DFT results

Task: estimate the r²SCAN+rVV10 result for double perovskite Ba2YSbO6 (space group Fm-3m).
Answer: theoretical E_gap 4.84 eV

Task: estimate the r²SCAN+rVV10 result for Ba2ZnO2I2 (space group C2/m).
Answer: theoretical E_gap 4.25 eV

When KIO3 (P1) is measured, the optical gap is 4.02 eV (single crystal, 298 K, optical absorption edge).
Q: What does DD-r²SCANH with spin-orbit coupling give for KIO3 (space group Cm)?
A: The theoretical E_gap is 5.27 eV.

Q: What does hybrid DFT (HSE06) give for SrCuScTe3 (space group Cmcm)?
A: The theoretical E_gap is 0.91 eV.

Q: What does hybrid DFT (HSE06) give for KSbTe2 (space group Fd-3m)?
A: The theoretical E_gap is 1.37 eV.

Q: What does DFT (r2SCAN) give for Na4Ti11O24 (space group C2/m)?
A: The theoretical E_gap is 3.41 eV.

Q: What does DD-RSH-CAM with spin-orbit coupling give for Ca2SBr2 (space group R-3m)?
A: The theoretical E_gap is 5.91 eV.

Q: What does DD-r²SCANH with spin-orbit coupling give for NbV2O6(PO4) (space group P4/n)?
A: The theoretical E_gap is 3.28 eV.

Task: estimate the DFT (PBEsol) result for MgPd2Al (space group Fm-3m).
Answer: theoretical E_gap 0.00 eV

Task: estimate the r²SCAN+rVV10 result for Ca2ZnH2 (space group I4/mmm).
Answer: theoretical E_gap 0.00 eV

Q: What does hybrid DFT (HSE06) give for CaCu2S2 (space group P-3m1)?
A: The theoretical E_gap is 2.48 eV.

Q: What does DFT (r2SCAN) give for Mg6SbPN2 (space group P4/mmm)?
A: The theoretical E_gap is 1.50 eV.

Q: What does hybrid DFT (HSE06) give for lutetium oxyselenide (space group P-3m1)?
A: The theoretical E_gap is 3.00 eV.

Experiment gives LiZnP (F-43m) a band gap of 2.12 eV (95 K).
Q: What does hybrid DFT (HSE06) give for LiZnP (space group P4/nmm)?
A: The theoretical E_gap is 1.75 eV.

Task: estimate the hybrid DFT (HSE06) result for caesium metaarsenite (space group Cc).
Answer: theoretical E_gap 4.48 eV

Task: estimate the hybrid DFT (HSE06) result for orthorhombic Nd2TiO5 (remark: 4f levels left out).
Answer: theoretical E_gap 5.18 eV

Q: What does DFT (r2SCAN) give for BeZn2AsP (space group R3m)?
A: The theoretical E_gap is 0.00 eV.

Task: estimate the DD-r²SCANH with spin-orbit coupling result for lanthanum orthoborate (space group Pnma).
Answer: theoretical E_gap 8.09 eV

In experiments on ZnP2 (P43212), the band gap is 2.21 eV (optical spectra).
Q: What does hybrid DFT (HSE06) give for tetragonal zinc diphosphide?
A: The theoretical E_gap is 2.15 eV.

Measurements on Ag2O (Pn-3m) find a band gap of 1.2 eV (300 K).
Q: What does hybrid DFT (HSE06) give for cubic argentous oxide?
A: The theoretical E_gap is 1.11 eV.

Q: What does hybrid DFT (HSE06) give for aluminium thiophosphate (space group P-42c)?
A: The theoretical E_gap is 3.73 eV.

Task: estimate the HSE06+D3 result for elpasolite K2NaScF6 (space group Fm-3m).
Answer: theoretical E_gap 9.27 eV

Q: What does hybrid DFT (HSE06) give for LiBaSb (space group P-6m2)?
A: The theoretical E_gap is 1.29 eV.

Task: estimate the DFT (r2SCAN) result for LiH3As2O7 (space group C2/m).
Answer: theoretical E_gap 4.43 eV

Task: estimate the DFT (PBEsol) result for NaBa2TcH6 (space group Fm-3m).
Answer: theoretical E_gap 0.83 eV

Q: What does DFT (r2SCAN) give for UTeO6 (space group R-3)?
A: The theoretical E_gap is 2.02 eV.

Q: What does hybrid DFT (HSE06) give for grossite (CA2)?
A: The theoretical E_gap is 5.87 eV.

Q: What does hybrid DFT (HSE06) give for LiTiPdIn (space group F-43m)?
A: The theoretical E_gap is 0.83 eV.

Q: What does r²SCAN+rVV10 give for cubic double perovskite Cs2KInCl6?
A: The theoretical E_gap is 4.36 eV.

In the lab, HgO (Pnma) shows a band gap of 2.19 eV (powder, photoconductivity).
Q: What does DFT (r2SCAN) give for orthorhombic mercury oxide?
A: The theoretical E_gap is 1.52 eV.

Q: What does DFT (r2SCAN) give for Ta4N5 (space group I4/m)?
A: The theoretical E_gap is 0.00 eV.

Task: estimate the DD-r²SCANH with spin-orbit coupling result for mercuric molybdate (space group Pmn21).
Answer: theoretical E_gap 5.26 eV